Within DFT (r2SCAN), CsPrS2 (R-3m) is found to have a bulk modulus of 41 GPa.
Within DFT (r2SCAN), Rb6AlSb3 (P21/m) is found to have a bulk modulus of 14 GPa.
BaSnGe3O9 (P-6c2) was studied in DFT (r2SCAN), where its bulk modulus equals 103 GPa.
BaZnF4 (barium zinc fluoride) (Cmc2_1) was studied in r2SCAN+rVV10, where its bulk modulus equals 63 GPa.
Within DFT (r2SCAN), Sr7HfN6 (Pbcn) is found to have a bulk modulus of 54 GPa.
KDySe4 (P4/nbm) was studied in r2SCAN+rVV10, where its bulk modulus equals 41 GPa.
Within DFT (r2SCAN), AgCuHgGeTe4 (I-4) is found to have a bulk modulus of 47 GPa.
Within r2SCAN+rVV10, LiV3O8 (P21/m) is found to have a bulk modulus of 74 GPa.
Zr4GaC2 (P6_3/mmc) was studied in DFT (r2SCAN), where its bulk modulus equals 132 GPa.
Within DFT (r2SCAN), Ca2Sb2O7 (Fd-3m) is found to have a bulk modulus of 164 GPa. In the lab, Ca2Sb2O7 (Imma) shows a bulk modulus of 154.6 GPa (295 K, high-pressure X-ray diffraction to 9.23 GPa).
Within DFT (r2SCAN), Lu4MgGe4 (Pnma) is found to have a bulk modulus of 84 GPa.
Within DFT (r2SCAN), Ni4InSb (P-6m2) is found to have a bulk modulus of 162 GPa.
Within DFT (r2SCAN), HfTi2N4 (Cmcm) is found to have a bulk modulus of 266 GPa.
Cr4SiSe8 (F-43m) was studied in DFT (r2SCAN), where its bulk modulus equals 56 GPa.
KBi5S8 (Cm) was studied in r2SCAN+rVV10, where its bulk modulus equals 28 GPa.
Ca5Cr2N7 (P-1) was studied in DFT (r2SCAN), where its bulk modulus equals 92 GPa.
MnOsGe (C2/m) was studied in DFT (r2SCAN), where its bulk modulus equals 187 GPa.
Within r2SCAN+rVV10, NdPdBi2 (P4/nmm) is found to have a bulk modulus of 69 GPa.
Within DFT (r2SCAN), LiCd2InSe4 (Pmn21) is found to have a bulk modulus of 41 GPa.
Within r2SCAN+rVV10, Al5As3Se3 (Pmm2) is found to have a bulk modulus of 55 GPa.
Within DFT (r2SCAN), Nb3AlB8 (P6/mmm) is found to have a bulk modulus of 255 GPa.
CaIn2P2 (P6_3/mmc) was studied in DFT (r2SCAN), where its bulk modulus equals 60 GPa.
B2 MgRh was studied in DFT-PBEsol, where its bulk modulus equals 129 GPa.
RaCaCrF7 (P2_1/c) was studied in r2SCAN+U, where its bulk modulus equals 57 GPa.